First-principles data

| compound | symmetry | system | functional | remark | result | experiment |
|---|---|---|---|---|---|---|
| Ga2AlAs2Sb | Cm | - | PET-MAD-S 1.6 (machine-learned potential) | - | lowest optical phonon frequency at Γ (imaginary shown as negative) 54.85 cm^-1 | - |
| Sc2InN3 | P-3m1 | at 1.5 GPa | MS2 | - | mean atomic volume 11.8 Å³ per atom | - |
| cubic PbTiO3 | Pm-3m | started as Pmmm | r2SCAN | doubtful: it includes the strain energy of another functional's geometry | total-energy difference E − E_P4mm 27.65 meV/atom | - |
| CaMoTe2Cl | I-4m2 | - | PET-OMat-S (machine-learned potential) | doubtful: it relaxed to a cell whose proportions differ from the given one's by over 8% | K0 28 GPa | - |
| cubic NaLi₇O₄ (sodium lithium oxide) | #215 | shear strain of +3% between the [110] and [001] directions | PBE+D4 | - | computed Eg 4.36 eV | - |
| tetragonal La₂ScAlO₆ (lanthanum scandium aluminum oxide) | #123 | external pressure of 6 GPa | PBE | - | electron effective mass m* 0.61 m0 | - |
| 18R-zinc sulphide | - | uniaxial [0001] strain of +1% | PBEsol | - | hole eff. mass (directional harmonic avg.) 0.413 m0; strain-induced change in total energy 0.651 meV/atom; tension-positive uniaxial stress 1.220 GPa | unstrained ZnS (wurtzite, P63mc): hole mass = 0.6 m_e |
| tetragonal Pb₂TiZrO₆ (lead titanium zirconium oxide) | #107 | - | PW91 | doubtful: it includes the strain energy of another functional's geometry | heat of formation -2.42 eV atom⁻¹ | - |
| orthorhombic Ga₂In₄As₃Sb₃ | #38 | - | PBEsol | - | heat of formation 0.00 eV atom⁻¹ | - |
| CaCu5-type Co₅Y | - | (0001) plane strained biaxially by -1.5% | PBEsol | - | relative change in the (0001) interplanar spacing 1.174 % | - |
| KCrS2 | R-3m | spins alternating (10-11) planes | WC | doubtful: it includes the strain energy of another functional's geometry | energy relative to the FM-initialized state 46.90 meV per Cr atom | - |
| orthorhombic TaTi₃O₈ (tantalum titanium oxide) | #21 | - | LDA | - | magnetization M 0.02 μB/atom | - |
| monoclinic GeSiN₂O | #4 | (100) plane strained biaxially by +1.5% | PBEsol | doubtful: it includes the strain energy of another functional's geometry | strain-induced change in total energy 5.795 meV/atom | - |
| PbVO3 | P4mm | spins ferromagnetic | optB86b-vdW | - | density of states within about 0.4 eV of the Fermi energy 0.365 states/eV per atom; spin polarization near the Fermi level 93.42 %; maximum site-projected spin moment 0.948 μB | - |
| rhombohedral Pb₂BiTaO₆ (lead bismuth tantalum oxide) | #148 | uniaxial [112̄0] strain of +1% | MACE-MPA-0 (machine-learned potential) | - | mean atomic volume 15.7 Å³ per atom | - |
| Sc2Zr2O7 | Fd-3m | - | SevenNet-0 (machine-learned potential) | - | mean atomic volume 12.5 Å³ per atom | - |
| HfTi3Si4 | Pmmm | -1% biaxial strain in the (001) plane | PBE | - | maximum first-shell Hf–neighbour separation r_max 2.911 Å; relative change in the (001) interplanar spacing 0.888 % | - |
| Ge2BiGaTe5 | P3m1 | - | r²SCAN+rVV10 | - | cell parameter a 4.160 Å; unit cell dimension c 17.45 Å; D_calc 6.742 g/cm3; mean nearest-neighbor separation 2.873 Å | - |
| monoclinic Co₆PdNi intermetallic | #6 | - | EAM (force field) | - | K0 174 GPa | - |
| KMoIn2F6 | Fm-3m | - | HSE06@PBE | - | computed Eg 1.77 eV | - |
| bcc niobium metal | - | - | vdW-DF-cx | - | mean atomic volume 17.8 Å³ per atom | volume = 18.56 Å³/atom (diffraction) |
| Ruddlesden–Popper Sn₂Ba₃O₇ | - | - | rigid-ion Morse (force field) | - | elastic modulus C44 40.88 GPa; VRH Poisson's ratio 0.286; speed of sound (longitudinal, polycrystalline) 5.346 km/s; vt (polycrystal) 2.926 km/s; θD from elastic constants 390.3 K | - |
| rhombohedral Li₂ZrWO₆ (lithium zirconium tungsten oxide) | #146 | (0001) plane strained biaxially by -1.5% | SevenNet-0+D3(BJ) (machine-learned potential) | - | strain-induced change in total energy 3.012 meV/atom; mean in-plane stress (negative in compression) -2.971 GPa | - |
| monoclinic TiPtS₄ (titanium platinum sulfide) | #10 | external pressure of 6 GPa | PBEsol | - | cell parameter a 5.099 Å; cell length b 3.426 Å; unit cell dimension c 5.630 Å; D_calc 6.273 g/cm3; mean nearest-neighbor separation 2.384 Å; ⟨d⟩ from the Ti site to its 6 NNs 2.398 Å | - |
| rhombohedral GaAlS₃ (gallium aluminum sulfide) | #148 | - | LDA | - | elastic modulus C13 59.73 GPa; elastic modulus C33 174.6 GPa; elastic modulus C44 32.65 GPa; VRH Poisson's ratio 0.321; speed of sound (longitudinal, polycrystalline) 6.546 km/s; vt (polycrystal) 3.364 km/s | - |
| orthorhombic ZnMgSiO₄ | #24 | - | MACE-MPA-0 (machine-learned potential) | - | K0 112 GPa | - |
| orthorhombic GeSi₂O₆ | #21 | (001) plane strained biaxially by +3% | PW91 | doubtful | hole eff. mass (directional harmonic avg.) 2.826 m0 | - |
| tetragonal CSi₉ | #82 | - | PBEsol | doubtful | average high-frequency dielectric constant 14.11; directionally averaged long-wavelength refractive index 3.756 | - |
| KAuC2N2 | R-3 | - | HSE06@PBE | - | computed Eg (direct) 3.338 eV | - |
| hexagonal close-packed nickel | - | - | r2SCAN | - | mean atomic volume 10.6 Å³ per atom | Ni (Fm-3m): volume = 10.94 Å³/atom (diffraction) |
| trigonal TiMo₃N₄ (titanium molybdenum nitride) | #164 | (0001) plane strained biaxially by -2% | SevenNet-l3i5 (machine-learned potential) | - | mean atomic volume 9.9 Å³ per atom | - |
| monoclinic Sn₄Ge₂Se₃Te₃ | #10 | - | r2SCAN | - | min. Te–1NN distance 2.939 Å; maximum first-shell Te–neighbour separation r_max 3.088 Å | - |